Within r²SCAN, ordered Mg0.5Zn0.25Cd0.25S (space group I-4, no. 82) is found to have an electron effective mass of 0.24 electron masses.

Within GGA-PBEsol, Ni3N (nickel nitride) (space group P6322, no. 182) (biaxial ε∥ = -1.2%, (10-10) plane) is found to have a calculated band gap of 0.00 eV.

MgRuPb2O6 (space group C2/m, no. 12) was studied in GGA-PBEsol, where its volume equals 12.2 Å³ per atom.

Within GGA-PBEsol, Ca6SeTe5 (space group C2/m, no. 12) is found to have a hole mass (harmonic mean over directions) of 0.317 m_e, a shear modulus (Hill average) of 26.67 GPa, a Young's modulus (Hill average) of 66.04 GPa, a Poisson's ratio (Hill average) of 0.238, a longitudinal speed of sound in a polycrystal of 4.201 km/s and a transverse speed of sound in a polycrystal of 2.463 km/s.

Within r²SCAN, Ga2NSb (space group Pmc21, no. 26) is found to have a lowest optical phonon at the zone centre (negative if imaginary) of 42.51 cm⁻¹.

Within r²SCAN, PtPdAgSi (space group P4mm, no. 99) is found to have a density of states within about 0.2 eV of the Fermi level of 0.253 states/eV per atom, a mean Fermi velocity of 8.007 10⁵ m/s, a Drude plasma energy (mean over directions) of 6.095 eV, a Drude plasma energy (in the basal plane) of 6.142 eV, a Drude plasma energy (along c) of 6.001 eV and a resistivity times mean free path, ρλ (mean over directions) of 12.55 10⁻¹⁶ Ω m².

Within SevenNet-0 (machine-learned potential), MoCoPt2 (space group Cmcm, no. 63) is found to have a formation energy of -0.31 eV per atom.

MgCd2Zn4O7 (space group R3m, no. 160) was studied in HSE06, where its calculated smallest direct gap equals 1.689 eV.

Within vdW-DF-C09, HfO2 (hafnium dioxide) (space group C2/m, no. 12) is found to have a volume of 14.4 Å³ per atom. Experimentally, HfO2 (P21/c) has a volume of 11.53 Å³/atom (diffraction).

BeZn2S3 (space group Imm2, no. 44) was studied in vdW-DF3-opt2, where its lowest optical phonon at the zone centre (negative if imaginary) equals 95.45 cm⁻¹.

InGa2B2As5 (space group Imm2, no. 44) was studied in HSE06, where its calculated band gap equals 0.99 eV.

Within r²SCAN, InGaZnO4 (IGZO) (space group R3m, no. 160) (uniaxially strained by -1.5% along [1-100]) is found to have a volume of 11.6 Å³ per atom.

Pb3W2N6 (space group I4/mmm, no. 139) (at the lattice parameters of Ca3W2N6) was studied in r²SCAN, where its lowest optical phonon at the zone centre (negative if imaginary) equals 41.29 cm⁻¹.

NbTi5C6 (space group P-3m1, no. 164) (uniaxially strained by -1.5% along [0001]) was studied in HSE06, where its calculated band gap equals 0.00 eV.

Cs2LiInF6 (space group P-3m1, no. 164) was studied in optB88-vdW, where its elastic constant C33 equals 81.49 GPa, its elastic constant C44 equals 8.07 GPa, its Poisson's ratio (Hill average) equals 0.318, its longitudinal speed of sound in a polycrystal equals 3.305 km/s, its transverse speed of sound in a polycrystal equals 1.709 km/s and its elastic Debye temperature equals 216.8 K.

Within PET-OMat-S (machine-learned potential), NbWIr6 (space group P-6m2, no. 187) is found to have a lowest optical phonon at the zone centre (negative if imaginary) of 91.68 cm⁻¹.

Ga2GeTe (space group I-42d) was studied in GGA-PBEsol, where its shear modulus (Hill average) equals 30.21 GPa, its Young's modulus (Hill average) equals 75.81 GPa, its elastic constant C11 equals 79.06 GPa, its elastic constant C12 equals 38.28 GPa, its elastic constant C13 equals 36.94 GPa and its elastic constant C33 equals 81.40 GPa.

Within HSE06+D3(BJ), VWSe3Te (space group P3m1, no. 156) is found to have a magnetic moment of 0.17 μB per atom.

Within HSE06+D3, Ca2AsPS6 (space group R3, no. 146) (biaxial ε∥ = +1%, (0001) plane) (remark: without LO-TO splitting) is found to have a highest zone-center phonon of 582 cm⁻¹.

Within GGA-PBEsol, gamma-triphosphorus pentanitride (uniaxially strained by -2% along [100]) is found to have an energy relative to the unstrained cell of 10.20 meV/atom and a uniaxial stress, positive in tension of -17.62 GPa.

Within PET-OMat-S (machine-learned potential), Sr2CdAsSb (space group Cmc21) (+1% biaxial strain in the (010) plane) is found to have an energy relative to the unstrained cell of 1.472 meV/atom and a mean in-plane stress, positive in tension of 0.708 GPa.

Ti3IrAgIn3 (space group P-6, no. 174) was studied in PET-MAD-S 1.6 (machine-learned potential), where its elastic constant C44 equals 67.54 GPa, its Poisson's ratio (Hill average) equals 0.306, its longitudinal speed of sound in a polycrystal equals 4.574 km/s, its transverse speed of sound in a polycrystal equals 2.418 km/s and its elastic Debye temperature equals 304.9 K.

Within WC, Rb (rubidium) (space group Fddd, no. 70) is found to have a density of states within about 0.2 eV of the Fermi level of 0.896 states/eV per atom and a mean Fermi velocity of 6.257 10⁵ m/s.

Within HSE06, delafossite YCuO2 (space group R-3m, no. 166) (biaxial ε∥ = -1%, (11-20) plane) is found to have a volume of 15.1 Å³ per atom.

PtCo2Cu3 (space group P-6m2, no. 187) was studied in GGA-PBEsol, where its lowest optical phonon at the zone centre (negative if imaginary) equals 46.41 cm⁻¹.

Be2CuScTe4 (space group I-42m, no. 121) was studied in GGA-PBEsol, where its elastic Debye temperature equals 202.3 K.

Within HSE06, Ti2As (space group P4/nmm) is found to have a volume of 15.7 Å³ per atom.

Within r²SCAN, K2TaNb5O16 (space group P1) is found to have a formation energy of -2.85 eV per atom.

Within r²SCAN, SrZn2O3 (space group Immm) is found to have a formation energy of -2.06 eV per atom.

Within r²SCAN, TiTa3 (space group Immm, no. 71) (P = 8 GPa) is found to have a density of states within about 0.2 eV of the Fermi level of 1.504 states/eV per atom and a mean Fermi velocity of 3.640 10⁵ m/s.

YNiB2 (space group Amm2, no. 38) was studied in HSE06, where its calculated band gap equals 0.00 eV.

Within r²SCAN, ordered Mg0.4Cd0.6S0.8Se0.2 (space group Imm2, no. 44) (ε_biax = +1.5% in the (001) plane, all other strains zero) is found to have a static dielectric constant of 8.3.